First-principles data

AuZn2Ge (P4/mmm) | r2SCAN meta-GGA | mean density of states in a window of roughly ±0.2 eV centred on EF: 0.314 states/eV per atom | average vF: 10.45 10⁵ m/s
MoSn₂S₂Se₄ (P3m1, trigonal), under 3 GPa pressure | r2SCAN meta-GGA | mean density of states in a window of roughly ±0.2 eV centred on EF: 0.162 states/eV per atom
Mn₂Pt₂PdNi (P4mm, tetragonal) | DFT-LDA (remark: doubtful: it relaxed to a cell whose proportions differ from the given one's by over 8%) | mean density of states in a window of roughly ±0.2 eV centred on EF: 1.450 states/eV per atom | near-EF spin polarization: 36.44 % | largest atomic spin magnetic moment: 2.195 μ_B
LaY2B6 (R-3m), +3% biaxial strain in the (0001) plane, other dimensions held | WC | mean density of states in a window of roughly ±0.2 eV centred on EF: 0.424 states/eV per atom
Hf₄GaGeB₂ (P6̄m2, hexagonal), fixed Hf₄GaGeC₂ cell | DFT-LDA | mean density of states in a window of roughly ±0.2 eV centred on EF: 0.583 states/eV per atom
TmMn₂Ge₂ (I4/mmm, tetragonal), -1.5% equibiaxial strain in (110) | HSE06 hybrid DFT | mean density of states in a window of roughly ±0.2 eV centred on EF: 0.327 states/eV per atom | near-EF spin polarization: -15.25 % | largest atomic spin magnetic moment: 3.514 μ_B [experiment: unstrained TmMn2Ge2 (I4/mmm): ordered moment 6.63 μB (polycrystal, for Tm, 2 K, neutron powder diffraction)]
TaN (tantalum nitride) (P6₃/mmc, hexagonal) | r2SCAN meta-GGA | mean density of states in a window of roughly ±0.2 eV centred on EF: 0.155 states/eV per atom
BeHg3STe3 (Pmm2) | SOGGA | mean density of states in a window of roughly ±0.2 eV centred on EF: 0.026 states/eV per atom
Nb₅Se₄ (I4/m, tetragonal), -0.75% uniaxial strain parallel to [100] | GFN1-xTB (tight binding) | mean density of states in a window of roughly ±0.2 eV centred on EF: 1.502 states/eV per atom
Gd3O (P6322) | r2SCAN+SOC | mean density of states in a window of roughly ±0.2 eV centred on EF: 0.682 states/eV per atom | largest atomic spin magnetic moment: 7.088 μ_B | maximum magnitude of the site-projected orbital moment: 0.026 μ_B
Ca₃CuN₂O (P4/mmm, tetragonal), +2% uniaxial strain parallel to [001] | HSE06 hybrid DFT | mean density of states in a window of roughly ±0.2 eV centred on EF: 0.383 states/eV per atom | strain energy Es: 3.648 meV per atom | uniaxial stress (tension positive): 3.769 GPa
Rh₃Zn₂Sb (P3̄m1, trigonal), -0.8% uniaxial strain parallel to [112̄0] | mBEEF | mean density of states in a window of roughly ±0.2 eV centred on EF: 0.427 states/eV per atom
Ru₂B₃ (P6₃/mmc, hexagonal), -1% equibiaxial strain in (112̄0) | OFR2 | mean density of states in a window of roughly ±0.2 eV centred on EF: 0.195 states/eV per atom | strain energy Es: 4.139 meV per atom | mean in-plane stress σ∥ (positive = tensile): -6.891 GPa
Mg₂NiAl (P6₃/mmc, hexagonal), under uniaxial strain of +1.5% in the [11̄00] direction, other dimensions fixed | AM05 | mean density of states in a window of roughly ±0.2 eV centred on EF: 0.357 states/eV per atom
URu₂Si₂ (I4/mmm, tetragonal) | DFT (PBEsol) (remark: not the ground state) | mean density of states in a window of roughly ±0.2 eV centred on EF: 1.139 states/eV per atom | near-EF spin polarization: 50.97 % | largest atomic spin magnetic moment: 1.541 μ_B [experiment: ordered moment 0.03 μB (for U, approximate saturation moment)]
TaC (tantalum carbide) (P6̄2m, hexagonal), -3% equibiaxial strain in (101̄0) | DFT (PBEsol) | mean density of states in a window of roughly ±0.2 eV centred on EF: 0.620 states/eV per atom | strain energy Es: 19.71 meV per atom | mean in-plane stress σ∥ (positive = tensile): -9.673 GPa